According to HSE06+D3, rhombohedral K₂ZrI₆ (R3̄, No. 148) has a V/N of 38.9 Å3/atom.
At the r2SCAN+rVV10 level, K4BaI6 (R-3c) shows a V/N of 44.8 Å3/atom.
At the r2SCAN level, tetragonal TaNb₄B₄ (I4/m, No. 87) shows a V/N of 13.3 Å3/atom.
According to r2SCANh, orthorhombic Ta₃N₅ has a V/N of 12.7 Å3/atom. Experimentally, it has a volume of 12.73 Å³/atom (diffraction).
According to HSE06, monoclinic Na₂Mo₂O₅(SeO₃)₂ (C2/c, No. 15) has a V/N of 13.7 Å3/atom.
According to r2SCAN+rVV10, monoclinic Pd₆AgHg₅ (P2/m, No. 10) has a V/N of 16.9 Å3/atom.
At the r2SCAN level, rhombohedral Ti₈C₃N₂ (R3̄m, No. 166) shows a V/N of 11.9 Å3/atom.
According to r2SCAN, CaY4Zn5 (P4/mmm) has a V/N of 23.0 Å3/atom.
According to r2SCAN, tetragonal TaPt₈ (I4/mmm, No. 139) has a V/N of 15.4 Å3/atom.
According to r2SCAN, tetragonal TaFePt₆ (P4/mmm, No. 123) has a V/N of 15.2 Å3/atom.
According to r2SCAN+rVV10, triclinic Bi₃InTa₄O₁₆ (P1, No. 1) has a V/N of 13.0 Å3/atom.
According to r2SCAN, monoclinic YSc₃O₆ (P2₁/m, No. 11) has a V/N of 11.5 Å3/atom.
At the r2SCAN level, cubic Ti₆Ni₇Al₁₆ (Fm3̄m, No. 225) shows a V/N of 13.9 Å3/atom.
According to r2SCAN+rVV10, monoclinic C₂F₄ (P2₁/c, No. 14) has a V/N of 11.6 Å3/atom.
At the r2SCAN level, SrYPd2 (P4/mmm) shows a V/N of 23.5 Å3/atom.
At the r2SCAN level, orthorhombic KV₄O₁₀ (Cmcm, No. 63) shows a V/N of 13.2 Å3/atom. When it is measured, the volume is 13.26 Å³/atom (diffraction).
According to r2SCAN, rhombohedral AgCrS₂ (R3m, No. 160) has a V/N of 18.3 Å3/atom. In experiments on it, the volume is 18.11 Å³/atom (diffraction).
At the r2SCAN level, cubic La₆Mg₂₂Al (Fm3̄m, No. 225) shows a V/N of 27.2 Å3/atom.
According to r2SCAN, orthorhombic NiRhAs₆ (Pmmn, No. 59) has a V/N of 18.7 Å3/atom.
According to r2SCAN, KCrO2 (P63/mmc) has a V/N of 11.9 Å3/atom. As measured, KCrO2 (R-3m) has a volume of 11.97 Å³/atom (diffraction).
At the r2SCAN level, tetragonal Cr₅SiB₂ (I4/mcm, No. 140) shows a V/N of 10.4 Å3/atom.
At the r2SCAN+U level, monoclinic CrTi₂O₆ (C2/m, No. 12) shows a V/N of 10.6 Å3/atom.
According to r2SCAN, cubic MoSBr (F4̄3m, No. 216) has a V/N of 21.0 Å3/atom.
According to r2SCAN+rVV10, tetragonal Mg₄Hg₁₁TiSe₁₆ (I4̄2m, No. 121) has a V/N of 28.1 Å3/atom.
At the r2SCAN level, Sr3ZnO (Pm-3m) shows a V/N of 27.5 Å3/atom.
According to r2SCAN, Ca2HgN2 (I4/mmm) has a V/N of 17.1 Å3/atom.
According to r2SCAN+rVV10, Rb3Sc2Cl9 (R-3c) has a V/N of 27.3 Å3/atom.
According to r2SCAN+rVV10, trigonal Mo₂Te₃Se (P3m1, No. 156) has a V/N of 24.3 Å3/atom.
According to r2SCAN+rVV10, tetragonal AuIn₅Se₈ (P4̄2m, No. 111) has a V/N of 28.0 Å3/atom.
According to r2SCAN, monoclinic Y₃Ni₁₉B₁₀ (C2/m, No. 12) has a V/N of 10.1 Å3/atom.
According to r2SCAN, rhombohedral Y₃HfN₄ (R3̄m, No. 166) has a V/N of 13.7 Å3/atom.
At the r2SCAN level, hexagonal Sc₂Fe₃Ru (P6₃/mmc, No. 194) shows a V/N of 15.1 Å3/atom.